Calculated properties

compound  symmetry  theory  remark  formation energy [eV atom⁻¹]  experiment
TiAlCoCu2  Cmcm  GGA-PBEsol  -  -0.38  -
barium orthothiophosphate  P-3m1, trigonal  LDA  -  -1.41  -
AgCu2AuSn2  Cmcm, orthorhombic  HSE  doubtful: it includes the strain energy of another functional's geometry  -0.02  -
MgCdSeTe  R3m  LDA  doubtful: it includes the strain energy of another functional's geometry  -0.73  -
CuBiSF2  Cmcm, orthorhombic  r²SCAN  -  -1.48  -
Mg3Zn3Se4O2  R32, rhombohedral  PBEsol+D3  -  -0.92  -
BaCaIrGa  R3m, rhombohedral  HSE  doubtful: it includes the strain energy of another functional's geometry  -0.46  -
Os4Ga  I4/m  MACE-MPA-0 (machine-learned potential)  -  0.22  -
NbRu3Ge2  P4/mmm, tetragonal  r²SCAN+D3(BJ)+SOC  -  -0.28  -
Ba2SrIrO6  C2/m, monoclinic  r²SCAN  -  -2.33  -
BaAg3Sn  I4mm  r²SCAN  -  -0.29  -
Ba2H3I  P-3m1, trigonal  HSE  -  -1.01  -
BaCuGa2  Cmcm, orthorhombic  SOGGA  doubtful: it includes the strain energy of another functional's geometry  -0.37  -
SnBiTe3  P-31m, trigonal  LDA  doubtful: it includes the strain energy of another functional's geometry  -0.11  -
potassium hexafluorogermanate  Fm-3m, cubic  r²SCAN  -  -2.99  K2GeF6 (P-3m1): formation enthalpy = -2603 kJ/mol (at 298 K, by solution calorimetry)
Sr3IrC3P2N  Pm, monoclinic  r²SCAN  -  -0.52  -